Relaxed structures from a DFT study of B on O's site in LaAlO3 (R-3c)

They can include metastable forms and reference structures, such as a clean host or a free molecule. Learned potentials proposed many of the starting structures, and made any amorphous part.

A periodic cell (Al16BLa16O47, charge -3), relaxed in r2SCAN:
80
Lattice="-5.3688 3.0997 8.7405 -5.3688 -3.0997 -8.7405 0 -6.1993 8.7405" pbc="T T T"
La -5.27 -3.098 -5.461
O -5.175 -4.612 -3.331
O -6.783 -2.433 -3.263
O -4.105 -2.039 -3.104
Al -5.359 -3.095 -2.181
O -6.64 -4.074 -1.151
La -5.304 -6.2 -1.094
O -3.963 -3.772 -1.083
O -5.538 -1.602 -1.053
La -2.673 -1.565 -1.092
La -8.044 -1.538 -1.093
Al -10.728 -0.009 -0.004
Al -5.364 -0.025 -0.011
O -9.473 -1.051 0.927
O -6.777 -5.612 1.048
O -7.859 -3.159 1.04
O -6.737 -0.75 0.992
O -5.175 -7.779 1.135
O -4.098 -5.299 1.094
La -5.362 -3.088 1.1
O -2.555 -3.097 1.086
O -4.079 -0.894 1.09
O -1.411 -0.66 1.085
Al -8.066 -1.621 2.132
Al -5.363 -6.197 2.193
Al -2.683 -1.539 2.201
O -9.362 -2.64 3.161
O -6.602 -2.35 3.206
O -6.664 -7.076 3.27
La -8.035 -4.652 3.284
O -5.54 -4.653 3.253
La -2.663 -4.653 3.273
O -3.942 -2.469 3.282
O -1.286 -2.235 3.275
B -8.212 -0.008 3.287
La -5.522 0.001 3.277
O -2.835 -0.009 3.286
O -3.996 -6.672 3.389
Al -2.701 -7.68 4.423
Al -5.367 -3.121 4.354
Al -2.686 1.533 4.356
La -8.031 -1.472 5.345
O -5.248 -1.539 5.444
La -2.686 -1.521 5.425
O -7.928 -6.196 5.456
La -5.39 -6.196 5.453
O -2.492 -6.132 5.501
O -9.472 -3.996 5.466
O -4.105 -3.999 5.457
O -6.767 -3.776 5.462
O -1.409 -3.683 5.51
O -4.079 0.899 5.475
O -6.737 0.767 5.572
Al -8.057 -4.635 6.563
Al -2.686 -4.624 6.576
Al -5.365 0.021 6.567
O -3.96 -5.571 7.65
O -9.335 -5.542 7.63
O -6.623 -5.321 7.619
La -5.426 -3.1 7.647
O -3.958 -0.648 7.639
O -5.535 1.578 7.631
O -1.269 -5.242 7.697
O -8.185 -3.109 7.655
O -2.913 -3.111 7.656
O -6.624 -0.892 7.666
Al -8.053 -1.569 8.731
Al -2.685 -1.581 8.718
O -5.244 -4.651 9.835
O -6.764 -2.418 9.837
O -4.098 -2.196 9.847
La -5.386 -0.005 9.839
La -2.686 -4.687 9.868
La -8.031 -4.736 9.95
Al -5.367 -3.08 10.94
O -3.948 -3.748 12.01
O -6.609 -3.856 12.077
O -5.538 -1.56 12.053
Al -5.363 -0.005 13.101
La -5.366 -3.123 14.194

A periodic cell (Al16BLa16O47, charge -1, atomic moments summing to 1.3 μB), relaxed in r2SCAN with forces of up to 0.14 eV/Å left:
80
Lattice="-5.3688 3.0997 8.7405 -5.3688 -3.0997 -8.7405 0 -6.1993 8.7405" pbc="T T T"
La -5.383 -3.106 -5.462
O -6.671 -2.407 -3.384
O -5.125 -4.616 -3.334
O -3.997 -2.127 -3.065
Al -5.36 -3.096 -2.187
O -6.747 -4.009 -1.244
La -5.344 -6.2 -1.092
La -8.045 -1.556 -1.106
O -5.577 -1.575 -1.072
La -2.679 -1.546 -1.078
O -4.069 -3.809 -0.991
Al -5.37 -0.015 -0.001
O -6.664 -5.573 0.949
O -9.375 -0.994 0.866
O -3.976 -0.851 0.983
O -7.813 -3.16 1.053
La -5.349 -3.099 1.095
O -2.519 -3.103 1.094
O -5.123 -7.793 1.155
O -3.981 -5.357 1.185
O -6.641 -0.754 1.156
O -1.303 -0.7 1.196
Al -8.077 -1.665 2.122
Al -5.36 -6.196 2.193
Al -2.687 -1.545 2.188
O -9.456 -2.584 3.084
O -6.754 -7.056 3.17
O -5.578 -4.63 3.234
O -4.066 -2.397 3.174
La -8.05 -4.657 3.289
La -2.679 -4.644 3.271
B -8.257 0 3.272
La -5.423 0.003 3.281
O -2.872 0 3.274
O -6.737 -2.325 3.363
O -1.387 -2.244 3.387
O -4.08 -6.721 3.469
Al -2.691 -7.64 4.43
Al -5.37 -3.114 4.357
Al -2.684 1.541 4.367
O -3.984 -3.961 5.339
O -9.35 -3.953 5.367
La -8.027 -1.539 5.43
La -2.689 -1.548 5.448
O -6.635 0.749 5.399
O -7.885 -6.203 5.468
La -5.385 -6.192 5.473
O -2.448 -6.149 5.514
O -5.204 -1.55 5.46
O -6.657 -3.811 5.576
O -1.292 -3.742 5.602
O -3.972 0.844 5.57
Al -8.055 -4.648 6.563
Al -2.681 -4.628 6.573
Al -5.369 0.013 6.559
O -9.44 -5.492 7.547
O -4.076 -5.511 7.544
O -6.753 -0.85 7.544
O -8.22 -3.1 7.643
La -5.395 -3.103 7.65
O -2.925 -3.099 7.641
O -5.583 1.576 7.617
O -6.752 -5.35 7.756
O -1.376 -5.288 7.803
O -4.073 -0.684 7.756
Al -8.055 -1.556 8.733
Al -2.681 -1.576 8.723
Al -5.362 3.088 8.74
O -6.659 -2.395 9.718
O -5.208 -4.657 9.848
La -2.693 -4.66 9.844
La -5.388 -0.014 9.82
La -8.023 -4.664 9.863
O -3.984 -2.248 9.951
Al -5.368 -3.086 10.94
O -6.73 -3.857 11.947
O -5.576 -1.566 12.049
O -4.06 -3.798 12.124
Al -5.361 -0.011 13.101
La -5.35 -3.107 14.196

A periodic cell (Al16BLa16O47, charge +1, atomic moments summing to 1.2 μB), relaxed in r2SCAN with forces of up to 0.17 eV/Å left:
80
Lattice="-5.3688 3.0997 8.7405 -5.3688 -3.0997 -8.7405 0 -6.1993 8.7405" pbc="T T T"
Al -5.373 -3.097 -8.723
La -5.379 -3.088 -5.423
O -5.23 -4.659 -3.256
O -6.836 -2.481 -3.272
O -4.167 -2.105 -3.27
Al -5.379 -3.084 -2.181
La -5.372 -6.197 -1.065
O -6.648 -3.97 -1.072
O -3.975 -3.737 -1.072
La -8.021 -1.545 -1.057
O -5.511 -1.518 -1.12
La -2.729 -1.553 -1.029
Al -5.381 -0.008 0.009
O -6.755 -5.623 1.034
O -9.435 -0.963 1.045
O -4.05 -0.906 1.049
O -6.758 -0.778 1.049
O -4.069 -5.351 1.076
La -5.369 -3.121 1.093
O -2.549 -3.134 1.136
O -1.366 -0.736 1.067
O -5.184 -7.809 1.229
O -7.889 -3.196 1.156
Al -5.375 -6.179 2.202
Al -8.029 -1.65 2.171
Al -2.649 -1.545 2.182
O -5.537 -4.576 3.187
La -2.667 -4.571 3.244
La -5.257 -0.056 3.206
O -2.756 0.045 3.212
O -6.676 -7.017 3.33
La -8.05 -4.67 3.276
O -9.351 -2.467 3.26
O -3.962 -2.363 3.297
O -6.641 -2.246 3.324
O -1.288 -2.193 3.317
O -4.024 -6.662 3.384
B -7.921 0.016 3.55
Al -2.821 -7.443 4.421
Al -5.362 -3.115 4.377
Al -2.709 1.538 4.38
O -7.143 0.344 4.75
O -4.055 -4.068 5.385
O -4.189 0.8 5.403
La -5.458 -6.168 5.493
O -9.446 -4.018 5.451
O -6.756 -3.858 5.48
O -1.381 -3.804 5.467
La -8.099 -1.741 5.529
La -2.654 -1.578 5.471
O -7.982 -6.267 5.551
O -5.218 -1.627 5.568
O -2.451 -6.258 5.67
Al -8.075 -4.686 6.597
Al -2.68 -4.638 6.588
Al -5.265 -0.083 6.63
O -5.596 1.583 7.462
O -8.186 -3.097 7.633
O -2.853 -3.039 7.57
O -6.706 -0.79 7.561
O -9.367 -5.512 7.685
O -4.006 -5.458 7.687
O -6.687 -5.31 7.711
La -5.37 -3.134 7.676
O -3.957 -0.608 7.747
O -1.294 -5.207 7.776
Al -2.675 -1.574 8.748
Al -8.052 -1.545 8.729
O -6.721 -2.421 9.744
La -2.68 -4.652 9.844
O -4.059 -2.293 9.833
O -5.291 -4.701 9.918
La -8.03 -4.64 9.855
La -5.362 -0.015 9.874
Al -5.385 -3.088 10.941
O -6.749 -3.774 12.047
O -5.488 -1.499 11.964
O -4.004 -3.753 12.069
Al -5.369 -0.005 13.111
La -5.324 -3.056 14.198

A periodic cell (Al16BLa16O47, charge +3), relaxed in r2SCAN with forces of up to 0.18 eV/Å left:
80
Lattice="-5.3688 3.0997 8.7405 -5.3688 -3.0997 -8.7405 0 -6.1993 8.7405" pbc="T T T"
La -5.408 -3.103 -5.464
O -5.24 -4.582 -3.381
O -6.713 -2.298 -3.229
O -4.073 -2.169 -3.16
Al -5.381 -3.089 -2.163
O -6.691 -4.035 -1.189
La -5.427 -6.174 -1.137
O -4.017 -3.807 -1.087
La -8.083 -1.563 -1.135
La -2.661 -1.558 -1.052
O -5.585 -1.587 -0.867
Al -8.045 -4.633 0
Al -2.692 -4.607 -0.016
Al -0.021 -0.013 0.003
O -7.854 -2.983 0.939
O -5.322 -7.696 1.017
O -2.601 -3.054 1.027
O -6.73 -5.427 1.099
O -4.046 -5.329 1.129
La -5.338 -3.15 1.095
O -9.455 -0.826 1.146
O -1.395 -0.666 1.124
O -4.109 -0.777 1.158
O -6.967 -0.339 1.691
Al -5.391 -6.199 2.196
Al -8.149 -1.731 2.182
Al -2.649 -1.574 2.175
B -7.51 0.297 2.827
O -6.733 -7.063 3.214
O -9.405 -2.537 3.19
O -4.002 -2.422 3.235
O -1.31 -2.364 3.239
O -4.049 -6.993 3.303
La -8.025 -4.683 3.301
O -5.46 -4.698 3.342
La -2.714 -4.597 3.275
O -6.741 -2.333 3.301
La -5.019 -0.109 3.425
O -2.646 -0.073 3.375
Al -8.021 -7.737 4.39
Al -5.378 -3.12 4.382
Al -2.782 -7.687 4.526
O -2.489 -6.102 5.307
O -7.967 -6.154 5.397
O -9.424 -3.929 5.433
O -5.264 -1.526 5.426
La -5.406 -6.17 5.454
O -4.036 -3.904 5.467
O -6.706 -3.801 5.545
La -8.055 -1.578 5.491
La -2.637 -1.574 5.511
O -6.784 0.728 5.498
O -4.029 0.869 5.527
O -1.358 -3.711 5.552
Al -8.061 -4.651 6.515
Al -2.677 -4.657 6.54
Al -5.379 -0.009 6.575
O -3.992 -5.615 7.503
O -9.392 -5.52 7.586
O -1.328 -5.412 7.625
O -8.182 -3.081 7.62
La -5.336 -3.066 7.603
O -6.678 -0.897 7.625
O -4.003 -0.754 7.646
O -6.74 -5.417 7.72
O -2.81 -3.167 7.741
O -5.461 1.501 7.712
Al -5.286 -6.114 8.702
La -8.243 -4.448 9.56
O -5.163 -4.531 9.669
La -2.634 -4.634 9.807
La -5.412 0.002 9.806
O -6.766 -2.415 9.867
O -4.015 -2.103 9.945
Al -5.282 -3.085 10.827
O -6.96 -4.632 11.807
O -4.08 -3.927 12.016
O -5.597 -1.772 12.138
Al -5.382 -0.031 13.105
La -5.337 -3.088 14.246

A periodic cell (Al16BLa16O47, charge -2, atomic moments summing to 0.7 μB), relaxed in r2SCAN with forces of up to 0.12 eV/Å left:
80
Lattice="-5.3688 3.0997 8.7405 -5.3688 -3.0997 -8.7405 0 -6.1993 8.7405" pbc="T T T"
La -5.243 -3.101 -5.461
O -6.671 -2.396 -3.376
O -5.137 -4.62 -3.321
O -4.008 -2.093 -3.031
Al -5.364 -3.092 -2.183
O -6.755 -4.011 -1.248
La -5.331 -6.199 -1.093
La -8.044 -1.556 -1.108
O -5.583 -1.584 -1.06
La -2.676 -1.547 -1.078
O -4.076 -3.806 -0.981
Al -5.367 -0.019 -0.004
O -9.379 -1.02 0.835
O -6.663 -5.572 0.94
O -3.966 -0.852 0.975
O -5.137 -7.787 1.144
O -7.818 -3.16 1.056
La -5.356 -3.091 1.102
O -2.525 -3.106 1.099
O -6.625 -0.769 1.144
O -3.983 -5.354 1.19
O -1.299 -0.713 1.189
Al -8.077 -1.64 2.123
Al -5.364 -6.195 2.193
Al -2.677 -1.538 2.195
O -9.464 -2.591 3.075
O -6.764 -7.035 3.17
O -5.578 -4.629 3.228
O -4.063 -2.401 3.173
La -2.68 -4.656 3.272
La -8.051 -4.647 3.286
O -6.725 -2.338 3.348
B -8.269 0.002 3.272
La -5.472 0 3.282
O -2.884 0.001 3.272
O -1.394 -2.263 3.389
O -4.093 -6.707 3.484
Al -2.7 -7.663 4.431
Al -5.366 -3.116 4.355
Al -2.678 1.533 4.359
O -3.982 -3.961 5.336
O -9.353 -3.956 5.36
La -8.028 -1.522 5.414
La -2.677 -1.533 5.426
O -6.624 0.764 5.413
O -7.897 -6.202 5.466
La -5.39 -6.195 5.474
O -2.449 -6.149 5.512
O -5.207 -1.551 5.462
O -6.652 -3.824 5.57
O -1.29 -3.742 5.609
O -3.966 0.842 5.575
Al -8.059 -4.644 6.562
Al -2.683 -4.628 6.573
Al -5.367 0.015 6.562
O -9.448 -5.491 7.539
O -4.08 -5.512 7.54
O -8.222 -3.099 7.642
La -5.406 -3.102 7.649
O -2.933 -3.099 7.64
O -6.748 -0.841 7.558
O -5.584 1.583 7.608
O -6.747 -5.36 7.741
O -1.385 -5.287 7.808
O -4.077 -0.684 7.76
Al -8.058 -1.561 8.733
Al -2.683 -1.577 8.723
Al -5.364 3.086 8.738
O -6.653 -2.386 9.723
O -5.209 -4.658 9.846
La -5.39 -0.011 9.821
La -8.028 -4.684 9.874
La -2.679 -4.674 9.866
O -3.981 -2.251 9.952
Al -5.366 -3.088 10.94
O -6.723 -3.851 11.96
O -5.574 -1.566 12.05
O -4.06 -3.795 12.126
Al -5.363 -0.009 13.101
La -5.356 -3.116 14.189

A periodic cell (Al16BLa16O47, atomic moments summing to 0.6 μB), relaxed in r2SCAN with forces of up to 0.19 eV/Å left:
80
Lattice="-5.3688 3.0997 8.7405 -5.3688 -3.0997 -8.7405 0 -6.1993 8.7405" pbc="T T T"
La -5.314 -3.124 -5.506
Al -8.013 -1.57 -4.36
O -5.136 -4.636 -3.374
O -6.692 -2.412 -3.318
O -4.024 -2.183 -3.216
Al -5.366 -3.115 -2.204
O -6.698 -4.069 -1.24
La -5.352 -6.202 -1.117
O -4.034 -3.768 -1.062
La -2.654 -1.563 -1.136
La -8.103 -1.547 -1.106
O -5.618 -1.563 -0.953
Al -2.7 -4.622 -0.043
Al -0.009 -0.016 0.001
O -6.703 -5.539 1.019
O -7.778 -3.07 0.954
O -2.579 -3.056 1.041
O -9.531 -1.049 1.018
O -5.188 -7.77 1.119
O -4.034 -5.302 1.135
La -5.318 -3.141 1.113
O -4.178 -0.846 1.115
O -1.446 -0.636 1.104
O -7.108 -0.379 1.744
Al -5.359 -6.201 2.188
Al -8.187 -1.835 2.192
Al -2.708 -1.534 2.183
B -8.012 -0.032 3.011
O -9.425 -2.719 3.129
O -6.687 -7.085 3.217
O -4.01 -2.446 3.223
La -8.024 -4.731 3.327
O -5.525 -4.683 3.291
La -2.673 -4.635 3.289
O -6.732 -2.411 3.318
O -1.322 -2.244 3.287
O -2.817 -0.023 3.311
La -5.324 0.06 3.34
O -4.007 -6.762 3.372
Al -5.367 -3.128 4.366
La -5.35 -6.21 5.425
O -9.406 -4.002 5.436
O -4.027 -3.966 5.411
La -8.014 -1.56 5.389
O -5.23 -1.535 5.429
La -2.673 -1.546 5.439
O -6.696 0.745 5.441
O -7.868 -6.203 5.469
O -2.478 -6.152 5.455
O -1.357 -3.702 5.547
O -4.003 0.875 5.547
O -6.68 -3.813 5.581
Al -8.046 -4.664 6.583
Al -2.67 -4.632 6.558
Al -5.37 0.006 6.554
O -3.98 -5.579 7.547
O -9.366 -5.555 7.617
O -8.213 -3.093 7.642
La -5.381 -3.066 7.629
O -6.72 -0.865 7.558
O -5.557 1.554 7.63
O -1.302 -5.285 7.697
O -2.9 -3.133 7.69
O -4.038 -0.7 7.699
O -6.714 -5.372 7.787
Al -5.278 -6.123 8.684
Al -2.674 -1.562 8.721
O -5.172 -4.595 9.779
La -2.646 -4.633 9.84
La -8.058 -4.482 9.826
O -6.699 -2.355 9.754
La -5.447 -0.047 9.814
O -4.003 -2.164 9.95
Al -5.34 -3.07 10.931
O -6.633 -3.87 11.97
O -3.987 -3.808 12.075
O -5.581 -1.597 12.082
Al -8.003 -4.568 13.076
Al -5.368 -0.038 13.099
La -5.359 -3.1 14.199

A periodic cell (Al16BLa16O47, atomic moments summing to 1.9 μB), relaxed in r2SCAN with forces of up to 0.12 eV/Å left:
80
Lattice="-5.3688 3.0997 8.7405 -5.3688 -3.0997 -8.7405 0 -6.1993 8.7405" pbc="T T T"
La -5.45 -3.096 -5.456
O -6.678 -2.4 -3.376
O -5.136 -4.614 -3.325
O -3.979 -2.149 -3.105
Al -5.355 -3.095 -2.192
O -6.737 -3.999 -1.236
La -5.358 -6.199 -1.093
La -8.043 -1.558 -1.116
O -5.557 -1.565 -1.084
La -2.676 -1.541 -1.061
O -4.058 -3.805 -0.994
Al -10.726 -0.006 0.009
Al -5.371 -0.014 0.002
O -9.352 -0.958 0.92
O -6.66 -5.565 0.96
O -7.825 -3.176 1.047
O -3.987 -0.855 0.993
O -5.136 -7.788 1.15
La -5.337 -3.114 1.084
O -2.518 -3.104 1.1
O -3.977 -5.359 1.192
O -6.666 -0.761 1.157
O -1.307 -0.701 1.194
Al -8.046 -1.706 2.08
Al -5.357 -6.205 2.195
Al -2.692 -1.548 2.188
O -9.433 -2.505 3.104
O -6.755 -7.054 3.176
O -4.068 -2.4 3.177
La -8.051 -4.67 3.288
O -5.56 -4.643 3.253
La -2.681 -4.628 3.276
B -8.243 0 3.276
La -5.388 0.001 3.279
O -2.861 0.002 3.276
O -6.753 -2.303 3.35
O -1.384 -2.24 3.383
O -4.062 -6.794 3.456
Al -10.728 -3.096 4.363
Al -5.373 -3.106 4.36
Al -2.693 1.549 4.371
Al -2.675 -7.596 4.478
O -9.351 -3.948 5.364
O -3.989 -3.948 5.353
O -6.662 0.754 5.393
O -7.889 -6.199 5.467
La -5.389 -6.186 5.478
O -2.457 -6.129 5.519
La -8.034 -1.565 5.481
La -2.692 -1.551 5.46
O -5.217 -1.539 5.451
O -6.664 -3.803 5.569
O -1.293 -3.741 5.595
O -3.986 0.851 5.564
Al -8.051 -4.648 6.557
Al -2.679 -4.622 6.578
Al -5.371 0.015 6.558
O -9.428 -5.493 7.556
O -4.069 -5.504 7.558
O -8.216 -3.098 7.645
O -2.902 -3.098 7.646
O -6.747 -0.846 7.552
O -5.562 1.57 7.634
O -6.744 -5.348 7.746
La -5.377 -3.096 7.651
O -4.067 -0.691 7.747
O -1.367 -5.294 7.796
Al -8.049 -1.552 8.741
Al -2.677 -1.579 8.722
O -6.664 -2.4 9.727
La -2.695 -4.652 9.837
La -8.033 -4.635 9.811
La -5.388 -0.017 9.818
O -5.217 -4.664 9.855
O -3.985 -2.256 9.946
Al -5.374 -3.094 10.941
O -6.756 -3.894 11.948
O -5.566 -1.555 12.039
O -4.07 -3.798 12.127
La -5.338 -3.087 14.212

A periodic cell (Al16BLa16O47, charge +2, atomic moments summing to 0.7 μB), relaxed in r2SCAN with forces of up to 0.21 eV/Å left:
80
Lattice="-5.3688 3.0997 8.7405 -5.3688 -3.0997 -8.7405 0 -6.1993 8.7405" pbc="T T T"
La -5.375 -3.083 -5.485
Al -8.028 -1.548 -4.358
O -5.23 -4.568 -3.398
O -6.711 -2.294 -3.23
O -4.062 -2.167 -3.164
Al -5.38 -3.094 -2.17
O -6.695 -4.051 -1.208
La -5.406 -6.176 -1.128
O -4.023 -3.817 -1.089
La -8.082 -1.558 -1.13
La -2.667 -1.566 -1.056
O -5.584 -1.595 -0.866
Al -8.045 -4.645 -0.007
Al -2.695 -4.625 -0.019
Al -0.018 -0.019 0.003
O -7.856 -2.994 0.919
O -5.309 -7.707 1.032
O -2.604 -3.053 1.025
O -6.724 -5.426 1.1
O -4.048 -5.319 1.142
La -5.346 -3.139 1.098
O -9.46 -0.856 1.12
O -4.089 -0.772 1.146
O -1.392 -0.667 1.13
O -6.933 -0.367 1.634
Al -5.387 -6.196 2.2
Al -8.128 -1.725 2.164
Al -2.657 -1.565 2.185
B -7.525 0.29 2.849
O -6.734 -7.066 3.211
O -9.4 -2.527 3.183
O -4.009 -2.433 3.228
O -1.31 -2.369 3.237
O -4.063 -6.953 3.336
La -8.033 -4.688 3.303
La -2.713 -4.61 3.275
O -6.744 -2.402 3.275
O -5.461 -4.705 3.351
La -5.114 -0.091 3.387
O -2.658 -0.079 3.384
Al -5.378 -3.124 4.38
Al -2.763 -7.67 4.515
O -2.488 -6.081 5.312
O -7.97 -6.153 5.396
O -9.421 -3.92 5.434
O -5.299 -1.515 5.411
La -5.408 -6.176 5.457
O -4.036 -3.889 5.475
O -6.707 -3.799 5.547
La -8.029 -1.554 5.465
La -2.65 -1.569 5.494
O -6.776 0.777 5.54
O -4.032 0.87 5.529
O -1.353 -3.694 5.567
Al -8.064 -4.644 6.529
Al -2.676 -4.647 6.548
Al -5.38 -0.003 6.576
O -3.997 -5.619 7.505
O -9.397 -5.527 7.585
O -1.329 -5.416 7.632
O -8.183 -3.086 7.625
La -5.353 -3.078 7.61
O -6.682 -0.898 7.62
O -4.009 -0.773 7.637
O -6.733 -5.423 7.703
O -5.46 1.494 7.721
O -2.823 -3.181 7.76
Al -5.301 -6.123 8.714
La -8.197 -4.492 9.628
O -5.163 -4.529 9.666
La -2.643 -4.64 9.823
La -5.406 0.003 9.809
O -6.752 -2.388 9.861
O -4.019 -2.105 9.951
Al -5.299 -3.095 10.84
O -6.924 -4.56 11.815
O -4.074 -3.923 12.013
O -5.595 -1.768 12.148
Al -5.38 -0.022 13.109
La -5.34 -3.096 14.244

A periodic cell (Al16BLa16O47, charge +5), relaxed in r2SCAN with forces of up to 0.11 eV/Å left:
80
Lattice="-5.3688 3.0997 8.7405 -5.3688 -3.0997 -8.7405 0 -6.1993 8.7405" pbc="T T T"
La -5.524 -3.137 -5.419
O -5.333 -4.618 -3.327
O -4.011 -2.31 -3.273
O -6.714 -2.293 -3.242
Al -5.389 -3.12 -2.175
O -6.736 -4.007 -1.165
La -8.089 -1.59 -1.159
La -5.482 -6.17 -1.138
O -4.048 -3.875 -1.077
La -2.681 -1.592 -1.05
O -5.508 -1.647 -0.957
Al -5.302 -0.056 -0.12
Al -2.694 -4.64 0.019
Al -0.08 -0.032 -0.001
O -5.467 -7.697 1.013
O -7.887 -2.962 0.968
O -6.75 -5.387 1.131
La -5.338 -3.186 1.083
O -2.656 -3.073 1.052
O -4.092 -0.771 1.122
O -1.371 -0.735 1.147
O -4.075 -5.362 1.155
O -9.362 -0.668 1.228
O -6.776 -0.254 1.542
Al -5.45 -6.193 2.208
Al -8.1 -1.673 2.151
Al -2.696 -1.575 2.179
O -4 -7.143 3.228
O -6.747 -7.039 3.249
La -8.049 -4.68 3.326
La -2.717 -4.572 3.288
O -4.04 -2.429 3.266
O -1.354 -2.373 3.267
O -9.385 -2.339 3.257
O -6.76 -2.188 3.332
O -5.454 -4.709 3.355
O -2.687 -0.07 3.37
La -5.083 -0.247 3.618
Al -8.063 -7.739 4.388
Al -5.386 -3.165 4.419
Al -0.021 -3.107 4.391
Al -2.73 -7.677 4.474
O -2.522 -6.128 5.291
O -6.759 0.678 5.349
O -8.028 -6.172 5.418
La -5.426 -6.204 5.455
O -9.411 -3.89 5.462
O -4.04 -3.926 5.478
O -6.727 -3.846 5.523
O -5.291 -1.601 5.53
O -1.361 -3.768 5.564
La -8.109 -1.647 5.586
La -2.63 -1.62 5.555
O -4.032 0.815 5.559
Al -8.063 -4.677 6.55
Al -2.7 -4.678 6.555
Al -5.385 -0.03 6.629
O -4.033 -5.565 7.55
O -9.451 -5.507 7.603
O -1.391 -5.487 7.627
La -5.37 -3.075 7.612
O -6.731 -0.845 7.632
O -6.739 -5.483 7.694
O -8.138 -3.114 7.662
O -4.044 -0.781 7.702
O -5.45 1.488 7.728
O -2.796 -3.177 7.753
Al -2.699 -1.544 8.764
La -8.487 -4.488 9.6
La -2.644 -4.654 9.835
O -5.373 -4.64 9.816
La -5.427 0.006 9.831
O -6.733 -2.352 9.891
O -4.026 -2.187 9.936
B -6.329 -5.199 10.611
Al -5.302 -2.971 10.935
O -6.776 -4.465 11.677
O -4.096 -3.91 12.025
O -5.511 -1.65 12.152
La -5.334 -3.064 14.272

A periodic cell (Al16BLa16O47, charge +4, atomic moments summing to 0.4 μB), relaxed in r2SCAN:
80
Lattice="-5.3688 3.0997 8.7405 -5.3688 -3.0997 -8.7405 0 -6.1993 8.7405" pbc="T T T"
La -5.459 -3.139 -5.415
Al -2.748 -1.562 -4.302
Al -8.059 -1.548 -4.349
O -5.305 -4.603 -3.35
O -6.724 -2.306 -3.233
O -4.046 -2.219 -3.174
Al -5.399 -3.112 -2.158
O -6.744 -4.035 -1.172
La -5.469 -6.171 -1.135
O -4.06 -3.88 -1.074
La -8.098 -1.582 -1.134
La -2.687 -1.596 -1.064
O -5.556 -1.665 -0.915
Al -5.308 -0.066 -0.12
Al -2.703 -4.641 0.011
Al -0.08 -0.036 0
O -5.458 -7.687 1.003
O -2.646 -3.067 1.043
O -7.866 -2.914 0.975
O -6.757 -5.383 1.141
La -5.355 -3.171 1.106
O -4.071 -0.763 1.119
O -4.079 -5.355 1.161
O -9.376 -0.69 1.182
O -1.361 -0.719 1.171
O -6.694 -0.218 1.466
Al -5.45 -6.19 2.215
Al -8.119 -1.615 2.219
Al -2.691 -1.575 2.187
O -6.733 -7.069 3.246
O -4.009 -7.088 3.231
O -9.419 -2.473 3.202
La -8.053 -4.668 3.331
La -2.73 -4.602 3.288
O -4.043 -2.438 3.261
O -1.362 -2.379 3.279
O -6.734 -2.231 3.319
O -5.469 -4.716 3.367
O -2.711 -0.083 3.388
La -5.114 -0.246 3.618
Al -5.388 -3.168 4.417
Al -0.031 -3.129 4.388
O -2.502 -6.154 5.253
O -8.017 -6.167 5.413
O -6.732 0.706 5.383
La -5.419 -6.216 5.454
O -9.426 -3.894 5.469
O -4.044 -3.937 5.477
O -6.738 -3.814 5.531
La -8.118 -1.606 5.533
O -5.274 -1.596 5.525
La -2.633 -1.611 5.544
O -1.371 -3.751 5.587
O -4.037 0.822 5.566
Al -8.07 -4.668 6.549
Al -2.705 -4.69 6.555
Al -5.388 -0.025 6.633
O -4.033 -5.615 7.518
O -9.45 -5.518 7.601
O -1.393 -5.494 7.626
La -5.391 -3.072 7.607
O -6.743 -0.861 7.609
O -6.73 -5.463 7.68
O -8.163 -3.128 7.683
O -4.047 -0.775 7.712
O -5.464 1.481 7.739
O -2.831 -3.195 7.778
Al -2.705 -1.539 8.775
La -8.484 -4.505 9.628
O -5.303 -4.6 9.763
La -5.422 0.012 9.841
La -2.638 -4.665 9.851
O -6.728 -2.345 9.874
O -4.029 -2.138 9.973
B -6.259 -5.162 10.553
Al -5.307 -2.968 10.944
O -6.7 -4.42 11.617
O -4.075 -3.909 12.017
O -5.565 -1.69 12.188
La -5.352 -3.092 14.27

A periodic cell (Al16BLa16O47, charge +5), relaxed in r2SCAN with forces of up to 0.17 eV/Å left:
80
Lattice="-5.3688 3.0997 8.7405 -5.3688 -3.0997 -8.7405 0 -6.1993 8.7405" pbc="T T T"
La -5.48 -3.08 -5.474
Al -2.784 -1.505 -4.206
O -5.244 -4.582 -3.406
O -6.709 -2.324 -3.245
O -4.081 -2.123 -3.116
Al -5.376 -3.086 -2.173
O -6.678 -4.029 -1.181
La -8.077 -1.583 -1.178
La -5.438 -6.22 -1.143
O -4.003 -3.843 -1.102
La -2.633 -1.557 -1.077
O -5.587 -1.594 -0.888
Al -8.025 -4.669 -0.01
O -5.308 -7.738 1.031
La -5.285 -3.183 1.006
O -2.601 -3.107 1.028
O -7.777 -3.036 1.046
O -9.449 -0.818 1.043
O -6.727 -5.486 1.073
O -4.039 -5.372 1.105
O -4.047 -0.813 1.115
O -1.365 -0.716 1.101
O -6.84 -0.583 1.768
Al -8.358 -1.708 2.047
Al -2.63 -1.609 2.139
Al -5.38 -6.201 2.178
B -7.327 0.259 2.746
O -6.694 -7.054 3.236
O -9.323 -2.656 3.173
O -4.063 -2.415 3.215
O -1.291 -2.39 3.213
O -4.02 -6.96 3.303
La -8.067 -4.797 3.261
O -5.526 -4.577 3.261
La -2.667 -4.646 3.256
O -2.589 -0.08 3.346
La -4.889 -0.05 3.394
O -8.332 -0.285 3.467
Al -7.988 -7.733 4.396
Al -5.23 -3.202 4.467
O -2.452 -6.119 5.29
O -5.358 -1.546 5.305
O -7.957 -6.177 5.408
O -9.436 -3.942 5.444
O -6.759 -3.737 5.394
La -5.395 -6.216 5.469
O -4.009 -3.956 5.485
O -1.349 -3.731 5.521
La -2.576 -1.596 5.527
O -6.786 0.715 5.484
O -4.008 0.832 5.493
La -8.107 -1.59 5.619
Al -8.058 -4.661 6.485
Al -2.646 -4.685 6.526
Al -5.388 -0.025 6.535
O -3.957 -5.623 7.505
O -9.376 -5.528 7.577
O -1.309 -5.425 7.614
O -8.153 -3.112 7.615
La -5.32 -3.107 7.638
O -6.658 -0.928 7.627
O -3.986 -0.777 7.611
O -6.696 -5.399 7.673
O -2.788 -3.182 7.706
O -5.448 1.478 7.67
Al -5.247 -6.149 8.677
Al -8.048 -1.555 8.73
Al -5.389 3.064 8.708
La -8.246 -4.475 9.531
O -5.172 -4.604 9.693
La -2.6 -4.657 9.759
La -5.458 -0.07 9.751
O -6.756 -2.449 9.853
O -4.036 -2.161 9.88
Al -5.283 -3.131 10.81
O -6.913 -4.676 11.768
O -4.024 -3.926 11.994
O -5.578 -1.814 12.112
Al -5.362 -0.058 13.089
La -5.335 -3.103 14.249
